Calculations on ScB2N3 (Cm) (+1.5% biaxial strain in the (001) plane, other dimensions held) with SevenNet-0 (machine-learned potential) yield an energy relative to the unstrained cell of 4.633 meV/atom and a mean in-plane stress, positive in tension of 5.627 GPa.
With DFT (LDA), we obtain for AgInSSe (R3m) (remark: doubtful: it includes the strain energy of another functional's geometry) a formation energy of -0.4 eV per atom.
Measurements on unstrained HfO2 (P21/c) find a volume of 11.53 Å³/atom (diffraction). Calculations on tetragonal hafnium dioxide ((001) plane strained biaxially by +1.6%) with SevenNet-l3i5 (machine-learned potential) yield a volume of 12 Å³ per atom.
With DFT-PBE, we obtain for GaAlN2 (P3m1) a static dielectric constant of 10.